DFT results

According to MACE-MPA-0 (machine-learned potential), Rb4ZnCdPbSn (Cm, #8) has a volume of 42.3 Å^3/atom. At the PET-OMat-S+D3(BJ) (machine-learned potential) level, CuSiO3 (Pmma, #51) ((001) in-plane biaxial strain of -1.6%) (remark: not the ground state) shows a volume of 11.4 Å^3/atom. Measurements on unstrained CuSiO3 (R-3) find a volume of 15.50 Å³/atom (diffraction). According to PBEsol, ordered HgS0.25Se0.5Te0.25 (Pmm2, #25) (at p = 2 GPa) has a volume of 28.3 Å^3/atom. At the r²SCAN level, Ti4AgAl5 (P4/mmm, #123) (under uniaxial strain of +0.8% in the [001] direction) shows a volume of 16.1 Å^3/atom. According to GFN1-xTB (tight binding), In3Ga4N6As (Cm, #8) has a volume of 15.7 Å^3/atom. According to rigid-ion Morse (force field), Sr3MgO4 (Pm-3m) has a volume of 15.6 Å^3/atom. According to SevenNet-l3i5 (machine-learned potential), Cd2LaNi (Cmcm) (-0.75% uniaxial strain along [010]) has a volume of 22.4 Å^3/atom. At the r²SCAN level, CdPb4Se2Te3 (C2/m, #12) (at p = 1.5 GPa) shows a volume of 30.4 Å^3/atom. At the rev-vdW-DF2 level, SnS2 (P21/c, #14) ((100) in-plane biaxial strain of -2%) shows a volume of 26.1 Å^3/atom. According to rVV10, Pb4AtI7 (Cm, #8) has a volume of 43.1 Å^3/atom. According to HSE06, BaAsO3 (Fm-3m) has a volume of 12.9 Å^3/atom. According to rVV10, Ge2H6O2S (Cmcm, #63) (under uniaxial strain of -2.25% in the [010] direction) has a volume of 13.6 Å^3/atom.